First-principles data

PtTi15O32 [P-4m2, No. 115]
functional: r²SCAN
volume: 11.5 Å³/atom

Hf2Hg2N [P-3m1, No. 164]
functional: r²SCAN
volume: 17.6 Å³/atom

CdI2-type zinc dihydroxide
functional: r²SCAN+rVV10
volume: 7.9 Å³/atom
expt.: Zn(OH)2 (P212121): volume 10.65 Å³/atom (5 K, diffraction)

caesium potassium antimonide [Fm-3m, No. 225]
functional: HSE06+D3
volume: 36.7 Å³/atom

Th4TiN5 [Immm]
functional: r²SCAN
volume: 16.0 Å³/atom

Hg2Au11In11Se24 [P2, No. 3]
functional: HSEsol
volume: 28.0 Å³/atom

NaHf4Al3C5Sb2 [P63/mmc]
functional: r²SCAN
volume: 15.0 Å³/atom

TiV4W8Hg2 [P21/c]
functional: r²SCAN
volume: 16.3 Å³/atom